DFT results

formula  symmetry  case  measured  method  calculated minimum vertical gap between the valence and conduction bands [eV]
In6S7  P21/m  on the r2SCAN structure  band gap = 0.64 eV (single crystal, electrical conductivity and Hall coefficient against temperature)  hybrid DFT (HSE06)  0.81
trigonal antimony triiodide  -  -  band gap = 2.3 eV  optB88-vdW  1.98
Ba3Bi2TeO9  P-3c1  single point on the r2SCAN geometry  -  evGW0  3.87
Pb2NbO2(SeO3)2Cl  P2_1  -  -  r2SCAN, corrected for spin-orbit coupling  2.88